r2SCAN gives WSnRaO<sub>6</sub> (P2<sub>1</sub>/m, monoclinic) a volume of 15.5 Å³/atom.
r2SCAN predicts that Mo<sub>3</sub>GaO<sub>6</sub> (R-3, rhombohedral) has a volume of 12.1 Å³/atom.
r2SCAN+U gives pyrochlore In<sub>2</sub>Mn<sub>2</sub>O<sub>7</sub> a volume of 10.5 Å³/atom.
r2SCAN gives Mo<sub>4</sub>Be<sub>3</sub>ZnN<sub>8</sub> (R3m, rhombohedral) a volume of 9.2 Å³/atom.
optB86b-vdW predicts that InAcSeS (I-4m2, tetragonal) has a volume of 31.0 Å³/atom.
r2SCAN predicts that K2RuO2 (P-42m) has a volume of 25.7 Å³/atom.
r2SCAN predicts that Cu<sub>9</sub>Ge (P4/mmm, tetragonal) has a volume of 12.4 Å³/atom.
r2SCAN+rVV10 gives Cu<sub>4</sub>NiP<sub>2</sub> (Cmcm, orthorhombic) a volume of 12.7 Å³/atom.
PBEsol predicts that CuCo<sub>2</sub>Y (R-3m, rhombohedral) has a volume of 14.2 Å³/atom.
r2SCAN predicts that ZnTa (P6<sub>3</sub>/mmc, hexagonal) has a volume of 16.4 Å³/atom.
r2SCAN gives NiBe<sub>4</sub>O<sub>5</sub> (Pmn2<sub>1</sub>, orthorhombic) a volume of 7.4 Å³/atom.
r2SCAN predicts that Na3AlF6 (P21/c) has a volume of 11.5 Å³/atom. In experiments on Na3AlF6 (P21/c), the volume is 11.75 Å³/atom (diffraction).
r2SCAN predicts that LaAu (Pnma) (no spin) has a volume of 27.6 Å³/atom.
r2SCAN predicts that Zr<sub>8</sub>C<sub>5</sub> (R-3m, rhombohedral) has a volume of 16.1 Å³/atom.
r2SCAN gives Mo<sub>2</sub>HfO<sub>5</sub> (C2/c, monoclinic) a volume of 11.3 Å³/atom.
PBEsol gives Lu2FeCoC2 (Pmmm) a volume of 13.9 Å³/atom.